LaMn4Cu (Amm2); PBE; magnetic moment 0.05 μB per atom
AlZr2 (I4/mcm); r2SCAN; lattice constant a 6.818 Å; lattice constant c 5.422 Å; density 5.518 g/cm³; mean distance to the nearest neighbour 2.852 Å; shortest distance from Zr to its first shell of neighbours 2.923 Å; longest distance from Zr to its first shell of neighbours 2.924 Å; vs measured: a = 6.854, c = 5.501 Å (powder, X-ray diffraction); AlZr2 (phase not stated): density 5.654 g/cm³ (X-ray density)
10H-SZn (P6_3mc), initialized in form 1 of P63mc; Stillinger-Weber (force field); volume 19.7 Å³ per atom; vs measured: volume 19.76 Å³/atom (10-layer polytype, diffraction)
CdHg3O6Zn2 (P3m1), at 12 gigapascals; BLYP; volume 14.8 Å³ per atom
ordered Hf0.25Zr0.5Ti0.25O2 (C222), (001)-plane biaxial strain: -3%; LDA; volume 12.8 Å³ per atom
Hf2GeSiO8 (Cmmm); PBE0@PBE; computed band gap 4.21 eV
ordered W0.5Mo0.5Se1.75Te0.25 (Pm); optB88-vdW; hole mass (harmonic mean over directions) 1.047 m_e
zircon-type GeO4Th, -3% axial strain along [100] at fixed cross-section; PBEsol; energy relative to the unstrained cell 12.77 meV/atom; uniaxial stress, positive in tension -9.976 GPa
C2Si3 (C2/m); GFN1-xTB (tight binding); volume 13.1 Å³ per atom
PdCd3 (Pm-3m), +3% uniaxial strain along [001], other dimensions held; PET-OMAD-S (machine-learned potential); energy relative to the unstrained cell 7.157 meV/atom; uniaxial stress, positive in tension 3.678 GPa
BaCd2Sb2 (Cmc2_1); PBEsol; volume 30.5 Å³ per atom
As2Ga3P (Cc); PET-OMat-S (machine-learned potential); energy relative to the Cm order -2.826 meV/atom
simple cubic Ge (Pm-3m); PET-MAD-S 1.6 (machine-learned potential); longitudinal speed of sound in a polycrystal 4.394 km/s; transverse speed of sound in a polycrystal 2.444 km/s; elastic Debye temperature 303.0 K; vs measured: Ge (Fd-3m): longitudinal speed of sound 5400 m/s (low frequency), transverse speed of sound 3.18 km/s (298 K, quasi-isotropic); Ge (phase not stated): Debye temperature 373 K (calorimetric, crystalline)
GeO2Pb (P4/nmm); LDA; computed smallest direct gap 1.447 eV
Bi2InSbSe6, sheet; r2SCAN; electron effective mass 0.19 electron masses
InGa2AlAs4 (P-4m2); PBEsol; lowest optical phonon at the zone centre (negative if imaginary) 51.34 cm⁻¹
BN3Sc2 (C2/m); PET-OMAD-S (machine-learned potential) (remark: without LO-TO splitting); highest zone-center phonon 957 cm⁻¹
GeBi3SbTe7 (P3m1); rVV10; volume 34.4 Å³ per atom
GeHfO4 (Cmmm); HSE06@PBE; computed band gap 3.56 eV
MnHg (Pm-3m), on the lattice of MnPd; PBE; magnetic moment 1.65 μB per atom
AgKO (I4/mmm), under +3% shear between [110] and [001]; r2SCAN; energy relative to the unstrained cell 0.548 meV/atom; shear stress 0.261 GPa
ordered In0.75Ga0.25N (P3m1), (0001)-plane biaxial strain: +1.5%; PET-OMat-S (machine-learned potential); volume 15.3 Å³ per atom
BGa2P3 (Imm2), at 10 gigapascals; PBE+D4; electron effective mass 0.32 electron masses
Cr2N5Nb3 (C2/m); LDA; computed band gap 0.00 eV